First-principles data

At the r²SCAN level, AlCo$_{2}$V (Fm-3m, no. 225) shows an average DOS within approximately ±0.2 eV of the Fermi level of 0.309 states/eV per atom, a Fermi velocity averaged over the Fermi surface of 3.203 10⁵ m/s, an electron spin polarization in an energy window around E$_{F}$ of 98.26 % and a largest local spin magnetic moment μ$_{spin}$ of 1.123 Bohr magnetons. When AlCo2V (Fm-3m) is measured, the ordered moment is 0.92 μB (for Co).

According to r²SCAN, a two-dimensional structure of SeTeW (uniaxial strain ε$_{xx}$ = +2.25%, x ∥ shortest lattice vector) has a lowest optical-branch frequency at the BZ center (negative for an imaginary mode) of 138.9 cm^-1.

According to GGA-PBEsol, BaHfO$_{6}$PbZr (Pmmm, no. 47) (uniaxially strained by -1% along [010]) has a total energy per atom referenced to zero strain of 0.998 meV atom⁻¹ and a uniaxial stress σ (positive in tension) of -2.247 GPa.

According to GGA-PBE, rock-salt silver(I) bromide has a mass per unit volume of 6.267 g/cc, a mean nearest-neighbour (NN) spacing of 2.919 Å, a length of lattice vector a of 5.838 Å and a mean Br-site bond distance (CN = 6) of 2.919 Å. When AgBr (Fm-3m) is measured, the density is 6.477 g/cm³ and a = 5.77 Å (fcc).

According to PBE+U, Ba$_{2}$CrO$_{9}$P$_{2}$ (P2$_{1}$/m, no. 11) has a length of lattice vector a of 8.468 Å, a unit-cell edge length b of 5.760 Å, a unit-cell parameter c of 9.321 Å and a β (conventional cell) of 116.5 degrees.

At the GGA-PBE level, rock-salt LiCl (Fm-3m) shows a static dielectric constant ε$_{0}$ of 15.4. Experimentally, it has a static permittivity of 11.05 (NaCl type).

According to GGA-PBE, paraelectric CDP ((001) in-plane biaxial strain of +1.5%) has a maximum distance from O to its first-shell neighbors of 1.602 Å and a (001) out-of-plane strain of -1.216 %.

According to GGA-PBE, CuFe$_{5}$Se$_{6}$ (P-3m1, no. 164) has an average DOS within approximately ±0.4 eV of the Fermi level of 0.932 states/eV per atom, an electron spin polarization in an energy window around E$_{F}$ of -16.74 % and a largest local spin magnetic moment μ$_{spin}$ of 2.108 Bohr magnetons.

At the LDA level, wurtzite cadmium(II) sulfide shows a theoretical minimum direct energy gap of 0.928 eV. Measurements on it find a band gap of 2.4 eV (greenockite).

According to TPSS, Pb$_{3}$Si (R3m, no. 160) has a mean atomic volume of 36.7 Å^3/atom.

According to GGA-PBEsol, BeCdSSe (R3m) has a lowest optical-branch frequency at the BZ center (negative for an imaginary mode) of 64.16 cm^-1, a mean clamped-ion dielectric constant of 6.325 and a directionally averaged long-wavelength refractive index of 2.515.

According to r²SCAN, Ba$_{4}$F$_{14}$Ni$_{3}$ (P-62m, no. 189) has a total magnetic moment per atom of 0.10 μB per atom.

According to SevenNet-l3i5 (machine-learned potential), O$_{9}$Pb$_{2}$SnTi$_{3}$ (P4/mmm, no. 123) has a lowest optical-branch frequency at the BZ center (negative for an imaginary mode) of -195.1 cm^-1.

At the MACE-MPA-0 (machine-learned potential) level, AlGaInN$_{3}$ (Cmc2$_{1}$, no. 36) shows a bulk modulus K of 150 GPa.

At the MACE-MPA-0 (machine-learned potential) level, C$_{2}$N$_{5}$Nb$_{6}$W (P3m1, no. 156) shows a mean atomic volume of 11.0 Å^3/atom.

At the PBE+U level, O$_{6}$Pb$_{2}$SnTi (P4/mmm, no. 123) shows a theoretical band-gap energy of 1.88 eV.

At the GGA-PBEsol level, TiSiC2 (P3m1) (+3% biaxial strain in the (0001) plane, other dimensions held) (remark: without LO-TO splitting) shows a highest Γ-point phonon frequency of 759 cm^-1.

According to GGA-PBEsol, Ga$_{2}$RuSc$_{4}$Zn (R-3m, no. 166) (uniaxially strained by -2.25% along [0001]) has a theoretical band-gap energy of 0.00 eV.

According to PW91, GeO$_{8}$Si$_{2}$Sn (P1, no. 1) ((001) in-plane biaxial strain of +1.2%) has a CBM effective mass of 0.66 m0.

According to HSE06@PBE, barium selenite (BaSeO$_{3}$) (P2$_{1}$/m, no. 11) has a theoretical band-gap energy of 5.13 eV.

According to r²SCAN, CoHf$_{4}$Ir$_{3}$Sb$_{4}$ (P-43m, no. 215) has a harmonic average of the effective mass of holes over crystal directions of 0.331 m0.

According to GGA-PBEsol, Al$_{2}$MgO$_{6}$Sn (R32, no. 155) (at a pressure of 8 GPa) has a CBM effective mass of 0.33 m0.

At the LDA level, AlInSb$_{2}$ (P-4m2, no. 115) (remark: without LO-TO splitting) shows a highest Γ-point phonon frequency of 314 cm^-1.

At the revPBE level, MgO$_{2}$Zn (P3m1, no. 156) shows a total energy with respect to the R3m structure of -15.42 meV atom⁻¹.

At the GGA-PBEsol level, zirconium silicon telluride (ZrSiTe) (P4/nmm, no. 129) shows a formation energy of -0.88 eV atom⁻¹.

According to LDA, C$_{3}$GeSn$_{4}$ (P3m1, no. 156) has a formation energy of 0.84 eV atom⁻¹.

At the GGA-PBEsol level, BaFe2TiO6 (R3) (-1% uniaxial strain along [0001]) (remark: doubtful) shows a CBM effective mass of 5.17 m0.

According to r²SCAN, rock-salt tin antimonide (+3% equibiaxial strain in (001), other strain components zero) has a mean nearest-neighbour (NN) spacing of 3.071 Å, a min. Sb–1NN distance of 3.071 Å and a maximum distance from Sb to its first-shell neighbors of 3.163 Å.

At the GGA-PBE level, AlCd$_{3}$GaO$_{8}$Sn (Cm, no. 8) ((010) in-plane biaxial strain of +2%) shows a mean atomic volume of 13.3 Å^3/atom.

At the PBE+D3(BJ) level, AlVAs2I2 (Cm) (-3% uniaxial strain along [010]) shows a length of lattice vector a of 14.96 Å, a unit-cell edge length b of 3.581 Å, a unit-cell parameter c of 6.044 Å, a mass per unit volume of 5.266 g/cc, a mean nearest-neighbour (NN) spacing of 2.561 Å and a min. As–1NN distance of 2.437 Å.

At the GGA-PBEsol level, SrZnNF (P4/nmm) shows a mass per unit volume of 5.545 g/cc, a mean nearest-neighbour (NN) spacing of 2.268 Å, a length of lattice vector a of 3.655 Å, a unit-cell parameter c of 8.342 Å and a mean N-site bond distance (CN = 4) of 2.144 Å.

According to WC, Co$_{7}$Si$_{4}$ (P-6m2, no. 187) (spin-paired calculation) (remark: doubtful: it includes the strain energy of another functional's geometry) has an energy difference ΔE relative to the calculation started from ferromagnetic (FM) order of 4.83 meV per Co atom.